Computed values

## BiTeF (P3m1, no. 156)
rev-vdW-DF2 results
computed minimum vertical band gap: 1.134 eV

## digallium pentatelluride (Ga2Te5) (I4/m, no. 87)
GW (G0W0@HSE06) results
computed minimum vertical band gap: 1.954 eV
measured: Ga2Te5 (I4/m): smallest direct gap = 1.36 eV (film, optical absorption corrected for scattering)